According to MACE-MPA-0 (machine-learned potential), Al2Ga4N4SbP (space group Cm) has a volume of 16.4 Å³/atom. At the PBEsol level, BiNb (space group I4_1md) shows a volume of 22.8 Å³/atom. According to PET-OMAD-S (machine-learned potential), ordered LiZnAs0.75P0.25 (space group P-43m) has a volume of 16.5 Å³/atom. At the PET-MAD-S 1.6 (machine-learned potential) level, HfO2 (space group P2_12_12) shows a volume of 10.9 Å³/atom. Experiment gives HfO2 (P21/c) a volume of 11.53 Å³/atom (diffraction). According to PET-MAD-S 1.6 (machine-learned potential), wurtzite GaN has a volume of 11.4 Å³/atom. As measured, it has a volume of 11.52 Å³/atom (diffraction). At the MACE-MPA-0 (machine-learned potential) level, roquesite (InCuS2) shows a volume of 21.9 Å³/atom. In the lab, InCuS2 (I-42d) shows a volume of 21.22 Å³/atom (diffraction). According to PBEsol, NiFeMn (space group P3m1) has a volume of 10.2 Å³/atom. At the rev-vdW-DF2 level, alpha-GeSe (space group Pnma) shows a volume of 23.6 Å³/atom. Measurements on GeSe (Pnma) find a volume of 22.91 Å³/atom (diffraction). At the PBE level, Ge3Sn3N8 (space group Pm) shows a volume of 14.8 Å³/atom. At the PBE level, tetragonal rutile SnO2 shows a volume of 12.6 Å³/atom. Experimentally, it has a volume of 11.92 Å³/atom (diffraction). At the WC level, scheelite-type WPbO4 shows a volume of 15.0 Å³/atom. In the lab, WPbO4 (I41/a) shows a volume of 14.81 Å³/atom (290 K, diffraction). At the LDA level, HfPbS3 (space group Pnma) shows a volume of 22.1 Å³/atom. Measurements on HfPbS3 (Pnma) find a volume of 23.40 Å³/atom (diffraction). According to MACE-MPA-0 (machine-learned potential), Co2VTiSi2 (space group P2_1/m) has a volume of 12.6 Å³/atom. At the PBEsol level, CdAgAsO4 (space group Cmcm) shows a volume of 13.4 Å³/atom. At the rev-vdW-DF2 level, CdP2SnS6 (space group R-3) shows a volume of 23.1 Å³/atom. At the PBEsol level, Cu3Au-type Ni3Pt shows a volume of 11.7 Å³/atom. At the PBEsol level, Al4Pt (space group I4/m) shows a volume of 15.2 Å³/atom. At the PET-MAD-S 1.6 (machine-learned potential) level, ordered In0.5Ga0.5P0.5Sb0.5 (space group R3m) shows a volume of 27.4 Å³/atom. According to PET-OMat-S+D3(BJ) (machine-learned potential), NbGaC2 (space group P6_3mc) has a volume of 13.5 Å³/atom. According to PET-MAD-S 1.6+D3(BJ) (machine-learned potential), ordered W0.75Mo0.25O2 (space group Imm2) has a volume of 11.7 Å³/atom. According to PBE+D3(BJ), NbWS4 (space group C2/m) has a volume of 18.0 Å³/atom. At the PBE level, B2 FeCo shows a volume of 11.5 Å³/atom. Experimentally, it has a volume of 11.66 Å³/atom (diffraction). At the PET-OMAD-S (machine-learned potential) level, SnGaAg2 (space group P-6m2) shows a volume of 19.0 Å³/atom. At the LDA level, Hf2O2STe (space group P2_1) shows a volume of 16.0 Å³/atom. According to PBE, ordered In0.25Ga0.25Al0.5Sb (space group I-42m) has a volume of 31.4 Å³/atom. According to SevenNet-0+D3(BJ) (machine-learned potential), Mg8ZnCdO10 (space group C2/m) has a volume of 9.8 Å³/atom. At the LDA level, L10 NiFe (space group P4/mmm) shows a volume of 10.3 Å³/atom. In the lab, NiFe (P4/mmm) shows a volume of 11.49 Å³/atom (diffraction). At the PBE level, ordered YSc0.5Al0.5N2 (space group R3m) shows a volume of 12.4 Å³/atom. At the PET-OMAD-S (machine-learned potential) level, Si2CGe (space group R3m) shows a volume of 15.0 Å³/atom. According to PET-MAD-S 1.6+D3(BJ) (machine-learned potential), ordered Cd0.5Zn0.5Te (space group Pmn2_1) has a volume of 31.1 Å³/atom. According to PBE, ordered SrZr0.5Ti0.5O3 (space group Fm-3m) has a volume of 13.4 Å³/atom. According to SevenNet-l3i5 (machine-learned potential), tetragonal AuCsBr3 has a volume of 36.6 Å³/atom.